First-principles data

scheelite-type zirconium germanate was studied in vdW-DF3-opt2, where its c33 equals 312 GPa, its c44 equals 75.3 GPa and its c66 equals 96.1 GPa.

Within revPBE+D3, TiBe12 (I4/mmm) is found to have a c33 of 354 GPa, a c44 of 158 GPa and a c66 of 144 GPa.

Within r2SCAN0, ferroelectric lithium niobate is found to have a c33 of 260 GPa, a c44 of 65.4 GPa and a c66 of 79.2 GPa. Experimentally, LiNbO3 (R3c) has a C33 of 242 GPa (single crystal, 298 K), a C44 of 60 GPa (trigonal, 298 K) and a C66 of 75 GPa (single crystal, constant electric field).

Within optB86b-vdW, CsCl-type ruthenium aluminide is found to have a c33 of 329 GPa, a c44 of 127 GPa and a c66 of 127 GPa.

Within AM05, BiMn2O5 (Pbam) is found to have a c33 of 275 GPa, a c44 of 81.1 GPa and a c66 of 69.6 GPa.

hcp holmium was studied in revPBE+D3, where its c33 equals 91.6 GPa, its c44 equals 28.6 GPa and its c66 equals 28.7 GPa. Experiment gives it a C33 of 79.6 GPa (hexagonal, single crystal, 298 K) and a C44 of 25.9 GPa (hexagonal, single crystal, 298 K).

rock salt tantalum carbide (Fm-3m) was studied in PBE+D3, where its c33 equals 780 GPa, its c44 equals 183 GPa and its c66 equals 183 GPa. Measurements on it find a C44 of 153 GPa (B1, single crystal, ultrasonics).

Within HSE06+D3, calcite calcium carbonate (R-3c) is found to have a c33 of 91.1 GPa, a c44 of 37.4 GPa and a c66 of 49.0 GPa. Measurements on it find a C33 of 84 GPa (calcite), a C44 of 32.65 GPa (calcite, single crystal, 298 K) and a C66 of 46 GPa (Brillouin scattering).

Within PBE0, thulium phosphate (I41/amd) is found to have a c33 of 400 GPa, a c44 of 84.8 GPa and a c66 of 23.2 GPa. In experiments on it, the C44 is 67 GPa (zircon, earlier measurement) and the C66 is 16 GPa (zircon, earlier measurement).

Within optB86b-vdW, zircon terbium vanadate is found to have a c33 of 312 GPa, a c44 of 45.6 GPa and a c66 of 15.6 GPa. Measurements on it find a C66 of 13.1 GPa.

B1 rubidium fluoride was studied in r²SCAN, where its c33 equals 64.4 GPa, its c44 equals 9.6 GPa and its c66 equals 9.6 GPa. Measurements on it find a C44 of 9.1 GPa (rock salt, single crystal).

zinc-blende InP (F-43m) was studied in optB86b-vdW, where its c33 equals 89.3 GPa, its c44 equals 41.0 GPa and its c66 equals 41.0 GPa. Experimentally, InP (F-43m) has a C44 of 45.6 GPa (zincblende, 300 K).

Within LAK, Mg10Si3O18H4 (Pnn2) is found to have a c33 of 299 GPa, a c44 of 93.7 GPa and a c66 of 93.5 GPa.

Within rVV10, A15 V3Ge (Pm-3n) is found to have a c33 of 258 GPa, a c44 of 48.5 GPa and a c66 of 48.5 GPa. In experiments on it, the C44 is 70.3 GPa (300 K).

Within rVV10, half-Heusler hafnium nickel tin is found to have a c33 of 230 GPa, a c44 of 70.7 GPa and a c66 of 70.7 GPa.

Within LDA, titanite (calcium titanium silicate) (C2/c) is found to have a c33 of 254 GPa, a c44 of 50.4 GPa and a c66 of 62.6 GPa.

m-zirconium dioxide was studied in revTPSS, where its c33 equals 218 GPa, its c44 equals 89.7 GPa and its c66 equals 130 GPa.

Within LDA, argutite (germania) is found to have a c33 of 569 GPa, a c44 of 152 GPa and a c66 of 262 GPa. Measurements on it find a C33 of 599.4 GPa (single crystal, ultrasonics), a C44 of 161.5 GPa (rutile structure, 298 K) and a C66 of 258.4 GPa (rutile structure, 298 K).

wulfenite (lead molybdate) was studied in r2SCAN+D3 (remark: D3 may have made this false), where its c33 equals 100 GPa, its c44 equals 28.0 GPa and its c66 equals 42.2 GPa. In the lab, it shows a C33 of 92 GPa (ultrasound velocities), a C44 of 26.4 GPa (single crystal, 293 K) and a C66 of 33.7 GPa (wulfenite, 298 K).

MgAgAs-type PdErSb was studied in PBE+D3, where its c33 equals 160 GPa, its c44 equals 53.1 GPa and its c66 equals 53.1 GPa.

zinc blende ZnTe was studied in vdW-DF2, where its c33 equals 51.2 GPa, its c44 equals 24.9 GPa and its c66 equals 24.9 GPa. As measured, ZnTe (F-43m) has a C44 of 31.2 GPa (300 K).

Within HSEsol, α-Al2O3 (R-3c) is found to have a c33 of 513 GPa, a c44 of 157 GPa and a c66 of 171 GPa. In the lab, it shows a C33 of 498 GPa (trigonal (-3m), single crystal), a C44 of 147 GPa (corundum, single crystal, adiabatic) and a C66 of 168 GPa (corundum, single crystal, adiabatic).

Within BEEF-vdW, gray arsenic (R-3m) (remark: it relaxed far from the starting structure) is found to have a c33 of 6.3 GPa, a c44 of 0.7 GPa and a c66 of 38.2 GPa. When As (R-3m) is measured, the C33 is 59.1 GPa (α-As), the C44 is 22.6 GPa (α-As) and the C66 is 50 GPa (single crystal, ultrasonic pulse echo).

orthorhombic gadolinium orthoferrite was studied in HSE06+D3, where its c33 equals 317 GPa, its c44 equals 98.4 GPa and its c66 equals 123 GPa.

Within vdW-DF2, NaCl-type ytterbium phosphide is found to have a c33 of 137 GPa, a c44 of 24.9 GPa and a c66 of 24.9 GPa. When it is measured, the C44 is 62 GPa (NaCl structure, single crystal, Brillouin scattering).

γ-copper iodide (F-43m) was studied in r2SCAN+rVV10, where its c33 equals 59.2 GPa, its c44 equals 22.5 GPa and its c66 equals 22.5 GPa. When CuI (F-43m) is measured, the C44 is 18.2 GPa (sphalerite).

Within MS2, scheelite calcium tungstate is found to have a c33 of 129 GPa, a c44 of 31.5 GPa and a c66 of 38.6 GPa. In experiments on it, the C33 is 130.18 GPa (single crystal), the C44 is 34 GPa (single crystal, 293 K) and the C66 is 44.9 GPa (single crystal, 293 K).

Within RPBE, dicalcium nitride (R-3m) is found to have a c33 of 50.5 GPa, a c44 of 3.1 GPa and a c66 of 34.1 GPa.

rock-salt EuSe (Fm-3m) was studied in AM05, where its c33 equals 132 GPa, its c44 equals 23.6 GPa and its c66 equals 23.6 GPa. Experiment gives EuSe (Fm-3m) a C44 of 22.8 GPa (cubic, 77 K).

titanium(III) oxychloride (Pmmn) was studied in r²SCAN, where its c33 equals 15.6 GPa, its c44 equals 6.0 GPa and its c66 equals 48.3 GPa.

Within PBE0, γ-nickel orthosilicate is found to have a c33 of 372 GPa, a c44 of 109 GPa and a c66 of 109 GPa. As measured, Ni2SiO4 (Fd-3m) has a C44 of 106 GPa (single crystal, 293 K, Brillouin spectroscopy).

Within r²SCAN, Mg2Pb (Fm-3m) is found to have a c33 of 80.0 GPa, a c44 of 36.4 GPa and a c66 of 36.4 GPa. When it is measured, the C44 is 30.9 GPa.